Calculated properties

PET-OMAD-S (machine-learned potential) predicts that In substituting for Ga in W2Rh9Ga (P4/mmm) (1 in 4) has a substitution energy E_sub of 0.63 eV.

r2SCAN+rVV10 gives a (110)-oriented ordered PdGe0.5Si0.5 surface (P4mm, tetragonal) (14.5 Å thick film) (remark: doubtful) a WF of 4.77 eV.

PBEsol predicts that Rh_Co (site 3 of 3) in Co3PtAl4 (P4/mmm, tetragonal) (1/12 substitution) has a near-Fermi-level density of states (DOS, window half-width ≈ 0.4 eV) of 0.464 states/eV per atom.

r2SCAN+D3(BJ) gives neutral Vac_Hf (next to 1 S and 5 Se) in Hf3VS2Se6 (Cm, monoclinic) (36-atom supercell, referenced to the pure elements) an E_form of 7.91 eV.

r2SCAN+SOC predicts that P_N (site 6 of 6) in HfZr4NbN6 (P3m1, trigonal) (1/18 substitution) has a near-Fermi-level density of states (DOS, window half-width ≈ 0.4 eV) of 0.327 states/eV per atom.

HSE06 predicts that a (001)-oriented Ag2SeO4 surface (Fddd, orthorhombic) (12.5 Å thick film) has a surface energy γ of 0.28 J m-2.

PBEsol gives the (100) surface of RbLiBr2 (Immm) (8.5 Å film) an ionisation energy of 6.02 eV.

HSE06 predicts that a (001)-oriented GeO2 surface (C2/m, monoclinic) (19.6 Å thick film) has an average nearest-neighbour interatomic distance of 1.864 angstrom, a slab thickness between the outermost nuclei of 19.86 angstrom and a min. internuclear distance of 1.797 angstrom.

r2SCAN gives a (100)-oriented CoNiInSb surface (P2_1, monoclinic) (14.6 Å thick film) a calculated VBM–CBM gap of 0.00 eV.

PET-OMat-S+D3(BJ) (machine-learned potential) predicts that NaIrS2 (P-3m1, trigonal) has a formation energy of -0.82 eV/atom.

PBEsol gives a (110)-oriented Pd2NiAu surface (P4/mmm, tetragonal) (7.9 Å thick film) a WF of 5.23 eV.

HSE12 predicts that a 2D form of In5GaTeSe5 has a calculated widest gap in the density of states around EF of 2.476 eV and a calculated E_LUMO − E_HOMO of 2.476 eV.

SevenNet-l3i5 (machine-learned potential) predicts that Rh3Cu3Ni2 (Amm2, orthorhombic) has a compression modulus of 186 GPa.

r2SCAN predicts that half-Heusler ZrCoBi has a unit-cell parameter a of 6.184 angstrom, a density of 10.09 g/cm3, an average nearest-neighbour interatomic distance of 2.678 angstrom and an average distance d_avg from Co to the 8 nearest atoms of 2.678 angstrom. Experimentally, it has a = 6.174 Å (polycrystal, X-ray diffraction).

HSE06 predicts that MgVGe (P4/nmm, tetragonal) has a near-Fermi-level density of states (DOS, window half-width ≈ 0.4 eV) of 0.432 states/eV per atom.

MACE-MPA-0 (machine-learned potential) predicts that the (10-10) surface of In2AlAs3 (P-3m1) (13.6 Å film) has a surface energy γ of 0.33 J m-2.

r2SCAN gives a (10-11)-oriented Ge5Si surface (P-62m, hexagonal) (hydrogen-terminated film, 8.8 Å thick) an E_surf with the bulk solid and H2 molecules as reference states of 0.376 J m-2.

HSEsol predicts that Mn_In in InGeI3 (Cmcm, orthorhombic) (1/6 substitution) has a calculated widest gap in the density of states around EF of 1.868 eV, a net spin magnetic moment per cell of 4 μ_B and a maximum atom-resolved spin moment of 4.496 μ_B.

PBEsol+D3(BJ) predicts that As_Sb in RbKNaSb (P-3m1, trigonal) (1/8 substitution) (remark: doubtful: it includes the strain energy of another functional's geometry) has a substitution energy E_sub of 0.28 eV.

PBEsol predicts that the (001) surface of NiSbTe (P213) (9.4 Å film) has a WF of 4.44 eV.

LDA predicts that Al_In in delafossite AgInO2 (1/7 substitution) has a calculated widest gap in the density of states around EF of 0.434 eV and a calculated E_LUMO − E_HOMO of 0.434 eV. Experimentally, undoped AgInO2 (R-3m) has a band gap of 2.0 eV.

HSE06 gives neutral O_i in Cs2KCdF6 (C2/m, monoclinic) (30-atom supercell, referenced to the pure elements) (remark: doubtful: it includes the strain energy of another functional's geometry) an E_form of 2.04 eV.

r2SCAN predicts that Ga_Al in Ti3Al (Pm-3n, cubic) (1/8 substitution) has a near-Fermi-level density of states (DOS, window half-width ≈ 0.4 eV) of 1.352 states/eV per atom.

LDA gives Cl_O (6-fold site) in Ca4O3F2 (C2/m, monoclinic) (1/9 substitution) (remark: doubtful) a net spin magnetic moment per cell of 0.103 μ_B and a maximum atom-resolved spin moment of 0.004 μ_B.